Simulation summary

| Compound | Symmetry | lab value | Theory | V/N [Å³/atom] |
|---|---|---|---|---|
| MoNCl | Pmmn | - | r2SCAN+D4 | 16.6 |
| MgIrF7 | Imma | - | r²SCAN | 14.9 |
| CoGa2Ge | P42/mnm | - | r²SCAN | 15.6 |
| Cs5CoCl4F4 | Cmmm | - | r²SCAN | 29.6 |
| MgHfN2 | R-3m | - | r²SCAN | 11.2 |
| CrVO(PO4) | Imma | - | r2SCAN+rVV10 | 10.9 |
| SrCd2P2 | P-3m1 | - | HSEsol | 23.2 |
| MoAl5 | P6322 | volume = 15.43 Å³/atom (diffraction) | r²SCAN | 15.1 |
| Co2As | Amm2 | Co2As (P-62m): volume = 12.40 Å³/atom (diffraction) | r²SCAN | 12.1 |
| FeThI5Br | P-1 | - | r2SCAN+U | 47.1 |
| Li2ZnTiO4 | I-4 | - | HSE | 11.2 |
| RbSb | Cmmm | RbSb (P21/c): volume = 41.24 Å³/atom (293 K, diffraction) | r2SCAN+rVV10 | 40.2 |
| CsPtF3 | Pm-3m | - | r²SCAN | 17.4 |
| Rb2CrBr4 | Cmce | - | r2SCAN+rVV10 | 33.1 |
| monoclinic dicopper tin trisulfide | - | volume = 20.06 Å³/atom (293 K, diffraction) | GGA-PBE | 20.6 |
| BaMg4GeAs2 | P4/mmm | - | r2SCAN+rVV10 | 24.1 |
| lead chromate (PbCrO4) | P21/c | volume = 14.62 Å³/atom (diffraction) | r²SCAN | 14.7 |
| KCaScS3 | P21/m | - | r2SCAN+rVV10 | 23.0 |
| Be11CP6 | P1 | - | r2SCAN+rVV10 | 12.0 |
| RbLi2YF6 | P21 | - | r²SCAN | 12.7 |
| Li2PdF5 | C2/c | - | r²SCAN | 10.9 |
| Mg2ZrBr6 | P21/m | - | r2SCAN+rVV10 | 26.3 |
| LuCuB5O10 | Ibam | LuCuB5O10 (Iba2): volume = 9.70 Å³/atom (diffraction) | r²SCAN | 9.7 |
| B3 aluminum arsenide | - | volume = 22.67 Å³/atom (diffraction) | HSEsol | 22.6 |